First-principles data

- NaSr4B3N6 (space group Im-3m): HISS incompressibility 81 GPa
- Na4InBr5 (space group I4/m): N12 orientationally averaged effective hole mass (harmonic average) 0.584 m0
- Ba2LaTi2O7 (space group I4/mmm), neutral Ti vacancy, 24-atom cell, from the pure elements: MACE-MPA-0 (machine-learned potential) formation energy E_f 8.6 eV
- CaMgN12 (space group F222): r2SCAN meta-GGA incompressibility 59 GPa
- LaPtGe3 (space group I4mm): DFT (PBEsol) cell parameter a 4.494 Å, c lattice constant 9.835 Å
- Ta2Co3Al3 (space group P-4m2): HSE06 hybrid DFT density of electronic states g(E) within roughly 0.4 eV on either side of the Fermi level 0.278 states/eV per atom, spin polarization around the Fermi energy -14.18 %, largest local magnetic moment (spin contribution) 2.279 μB
- Li3TaO4 (space group P2/c), Zn substituting for Li (site 3 of 3), 1 in 12: HSE06 hybrid DFT calculated maximum bandgap in the neighbourhood of the Fermi energy 4.684 eV, calculated E_gap (HOMO-LUMO) 0.262 eV, total spin magnetic moment of the cell 1 μB, largest local magnetic moment (spin contribution) 0.224 μB [experiment: undoped Li3TaO4 (alloy, Fm-3m): band gap = 4.65 eV]
- InGa3TeSe3 (space group P3m1), antimony dopant on a selenium site (site 2 of 3), 1 in 12: DSH (remark: doubtful) total spin magnetic moment of the cell 0.500 μB, largest local magnetic moment (spin contribution) 0.184 μB
- Pt2Co5Al7 (space group P2/m): DFT (PBEsol) E_form -0.7 eV/atom
- Li5ReO6 (space group C2/m), nickel dopant on a lithium site (site 1 of 3), 1 in 20: GW (G0W0 from r2SCAN) (remark: doubtful: a single step from semilocal orbitals may not be sound here) calculated maximum bandgap in the neighbourhood of the Fermi energy 0.865 eV, calculated E_gap (HOMO-LUMO) 0.865 eV
- InGa7As3Sb5 (space group Pm), neutral arsenic monovacancy (site 2 of 3), 32-atom cell, from the pure elements: DFT (PBEsol) formation energy E_f 2.1 eV
- Hf4ZnGa (101) surface (space group P4/mcc), 4.0 Å film: r2SCAN meta-GGA electron work function 3.8 eV
- spinel magnesium orthosilicate, hafnium dopant on a magnesium site, 1 in 8: r2SCAN meta-GGA calculated maximum bandgap in the neighbourhood of the Fermi energy 4.335 eV, calculated E_gap (HOMO-LUMO) 1.202 eV [experiment: undoped Mg2SiO4 (forsterite, Pnma): band gap = 8.8 eV]
- TaW2Mo8 (space group C2/m): optPBE-vdW (remark: doubtful: it includes the strain energy of another functional's geometry) E_form 0.0 eV/atom
- Hf3Rh2NiGa2Al (space group Cm), neutral hafnium monovacancy (site 2 of 2), 27-atom cell, from the pure elements: DFT (PBEsol) formation energy E_f 3.5 eV
- Zr2Si2TeSe (space group P4mm): r2SCAN meta-GGA E_form -1.0 eV/atom
- Ba2InGaO5 (space group Ima2): HSE06 hybrid DFT calculated maximum bandgap in the neighbourhood of the Fermi energy 2.993 eV, calculated E_gap (HOMO-LUMO) 2.993 eV
- Cr3Si-type Ta3Pt, aluminum dopant on a platinum site, 1 in 8: r2SCAN meta-GGA cell parameter a 5.163 Å, mean distance between the dopant and its 12 nearest neighbours 2.846 Å, atomic volume change ΔΩ/Ω0 -0.009 %
- ZrTi2V3C6 (space group C2/m), molybdenum dopant on a titanium site, 1 in 4: DFT (PBEsol) (remark: doubtful: it relaxed to a cell whose proportions differ from the given one's by over 8%) density of electronic states g(E) within roughly 0.4 eV on either side of the Fermi level 0.420 states/eV per atom
- HfTaNbC3 (space group P4mm), titanium dopant on a tantalum site (site 2 of 2), 1 in 8: DFT (PBEsol) density of electronic states g(E) within roughly 0.4 eV on either side of the Fermi level 0.298 states/eV per atom
- Cu2SnSSe2 (110) surface (space group Cmc21), 17.6 Å film: r2SCAN meta-GGA surface energy γ 0.4 J/m^2
- AgHg2AlSe4 (100) surface (space group I-42m), 9.0 Å film: rMS-RPBEl E_vac − E_CBM 4.4 eV
- DyTaO4 (space group P2/c), (010) surface, 5.4 Å film: HSE06 hybrid DFT (remark: not the ground state) net magnetic moment μ 0.8 μ_B/atom
- Co5CuGa4 (space group P4/mmm): MACE-MPA-0 (machine-learned potential) wavenumber of the lowest-lying optical phonon at the Brillouin zone centre (negative if imaginary) 77.39 1/cm
- ScPt2Si2 (100) surface (space group P4/nmm), 9.7 Å film: r2SCAN meta-GGA calculated bandgap 0.0 eV
- Y5Bi4S (space group I4/m), neutral bismuth monovacancy, 30-atom cell, from the pure elements: DFT (PBEsol) formation energy E_f 2.8 eV
- In8Al (100) surface (space group I4/mmm), 15.2 Å film: HSE06 hybrid DFT (remark: doubtful) density of electronic states g(E) within roughly 0.2 eV on either side of the Fermi level 0.417 states/eV per atom
- cubic ceria (111) surface, 9.3 Å film: mTASK E_vac − E_VBM 6.2 eV [experiment: CeO2 (Fm-3m): ionisation energy = 7.7 eV (film, (111) face, photoelectron spectroscopy)]
- BaY4In5 (space group P4/mmm): PET-MAD-S 1.6 (machine-learned potential) C11 41.48 GPa, C12 50.44 GPa, C13 43.91 GPa, C33 64.56 GPa, C44 35.65 GPa
- Zr4Nb2C3N3 (space group C2/m), neutral niobium monovacancy, 36-atom cell: r2SCAN+rVV10 density of electronic states g(E) within roughly 0.4 eV on either side of the Fermi level 0.203 states/eV per atom
- MgCdZn6S8 (space group P-42m), In substituting for Zn (site 1 of 3), 1 in 12: HSE06 hybrid DFT (remark: doubtful: it includes the strain energy of another functional's geometry) ΔE_sub 2.0 eV
- Sc2TiGa9 (space group P4/mmm), neutral gallium monovacancy (site 1 of 4), 24-atom cell: r2SCAN+D3(BJ) density of electronic states g(E) within roughly 0.4 eV on either side of the Fermi level 0.331 states/eV per atom